Calculated properties

half-Heusler TiNiSn (F-43m)
functional: optB86b-vdW
volume: 17.2 Å³/atom
expt.: volume 17.47 Å³/atom (diffraction)

alpha-NaFeO2-type KBiSe2
functional: r²SCANh
volume: 30.4 Å³/atom
expt.: volume 30.22 Å³/atom (298 K, diffraction)

L12 YPt3
functional: r²SCAN+D3
volume: 16.9 Å³/atom
expt.: volume 16.93 Å³/atom (diffraction)

FeGe2 (I4/mcm)
functional: r²SCAN+rVV10
volume: 14.1 Å³/atom

FeB-type LaSi (Pnma)
functional: rVV10
volume: 26.1 Å³/atom
expt.: volume 25.16 Å³/atom (diffraction)

VCo3 (P63/mmc)
functional: PBE+D3
volume: 10.5 Å³/atom
expt.: VCo3 (P6/mmm): volume 11.21 Å³/atom (diffraction)

tetragonal Nd4InSbS9 (P43212)
functional: PBE0
volume: 24.2 Å³/atom
expt.: volume 23.53 Å³/atom (293 K, diffraction)

Heusler Mn2VAl
functional: PET-OMat (a learned potential that was trained on PBE), at its own relaxed structure and not DFT's
volume: 12.3 Å³/atom